Computed values

vdW-DF2 predicts that hexagonal VTaCN in P-6, hexagonal (remark: doubtful: it includes the strain energy of another functional's geometry) has a ΔE_f of -0.65 eV per atom.
DFT-LDA predicts that beta-quartz SiO2 (+3% equibiaxial strain in (11-20)) has a mean atomic volume of 13.9 Å3/atom. In the lab, unstrained SiO2 (P6222) shows a volume of 13.23 Å³/atom (diffraction).
SevenNet-0 (machine-learned potential) gives InAl3P2Sb2 in R3m a C44 of 16.29 GPa, a Hill-averaged Poisson ratio of 0.328, a Vickers hardness predicted by an empirical model of 3.106 GPa, a longitudinal sound speed in the polycrystalline material of 4.557 km s⁻¹, a polycrystalline transverse sound velocity of 2.304 km s⁻¹ and a Debye temperature derived from elastic moduli of 256.8 K.
DFT (PBEsol) predicts that tetragonal ZrOS in P-4m2, tetragonal has a m_e* of 1.13 m_e.
Stillinger-Weber (force field) gives trigonal Cd3SSeTe in P3m1, trigonal (+3% equibiaxial strain in (0001)) a total energy per atom referenced to zero strain of 15.52 meV per atom and an average in-plane stress (tensile positive) of 2.845 GPa.
rVV10 gives tetragonal Ge3Si in P-4m2, tetragonal (-3% equibiaxial strain in (100)) (remark: without LO-TO splitting) an ω_max(Γ) of 394 cm⁻¹.
BLYP predicts that layered LiCoO2 in R-3m (-1.5% biaxial strain in the (11-20) plane) has a lowest optical phonon frequency at Γ (imaginary shown as negative) of 226.6 cm⁻¹.
revTPSS gives MgCdW2O8 in P2 a calculated VBM–CBM gap of 3.21 eV.